Simulation summary

Au$_{7}$Ge (Fm$\bar{3}$m, cubic)
functional: r²SCAN
density: 17.08 g/cm³
mean distance to the nearest neighbour: 2.922 Å
lattice constant a: 8.265 Å
mean distance from the Au site to its 12 nearest neighbours: 2.922 Å

InSnBi (F$\bar{4}$3m, cubic)
functional: GGA-PBEsol
remark: doubtful
density of states within about 0.4 eV of the Fermi level: 0.440 states/eV per atom

I$_{2}$Cl (P1, triclinic)
functional: HSE06+D3(BJ)
volume: 37.7 Å³/atom

Mo$_{3}$Ru$_{2}$Cu$_{3}$ (Amm2, orthorhombic)
functional: PET-MAD-S 1.6 (machine-learned potential)
remark: without LO-TO splitting
highest zone-center phonon: 245 cm-1

Mg4TaNbN6 (Cm), +2.4% biaxial strain in the (100) plane
functional: GGA-PBEsol
energy relative to the unstrained cell: 7.367 meV/atom
mean in-plane stress, positive in tension: 3.793 GPa

AlBAs2 (R3m)
functional: CHGNet 0.3.0 (machine-learned potential)
lowest optical phonon at the zone centre (negative if imaginary): 71.05 cm⁻¹

CoPtF$_{6}$ (R$\bar{3}$, rhombohedral), at p = 3 GPa
functional: PBEsol+DMFT
largest lasting moment of a d shell in the paramagnet: 2.891 μB
largest instantaneous moment of a d shell: 2.914 μB

MgCdSe2 (I-42d)
functional: GGA-PBEsol
computed smallest direct gap: 1.484 eV

Sc$_{5}$Co$_{4}$Pd (P4/mmm, tetragonal)
functional: GGA-PBEsol
lowest optical phonon at the zone centre (negative if imaginary): 57.43 cm⁻¹

ordered Nb$_{0.5}$Ta$_{0.5}$Mo$_{2}$ (Cmm2, orthorhombic)
functional: GGA-PBEsol
volume: 16.0 Å³/atom

MgZrRhAl (F-43m)
functional: RPA@r²SCAN
formation energy: -0.60 eV/atom

As2STeSe (P2/m), on the lattice of Sb2STeSe
functional: r²SCAN+rVV10
remark: without LO-TO splitting
highest zone-center phonon: 221 cm-1

wurtzite aluminium nitride, sheared by +2.25% between the [0001] and [1$\bar{1}$00] axes
functional: GGA-PBEsol
remark: without LO-TO splitting
highest zone-center phonon: 715 cm-1
experiment: AlN (F-43m): highest zone-centre phonon 646 cm⁻¹ (film, infrared spectroscopic ellipsometry)

K4Li4TeSe3 (Pm)
functional: PET-OMAD-S (machine-learned potential)
volume: 24.3 Å³/atom

ScLa (P4/nmm, tetragonal)
functional: revTPSS
remark: doubtful
mean Fermi velocity: 2.070 10⁵ m/s

CuSnS$_{3}$ (R$\bar{3}$, rhombohedral), ε_[0001] = -2.25%, uniaxial
functional: r²SCAN+D3(BJ)
lattice constant a: 6.239 Å
lattice constant c: 18.13 Å
density: 4.539 g/cm³
mean distance to the nearest neighbour: 2.257 Å
shortest distance from Sn to its first shell of neighbours: 2.556 Å
longest distance from Sn to its first shell of neighbours: 2.562 Å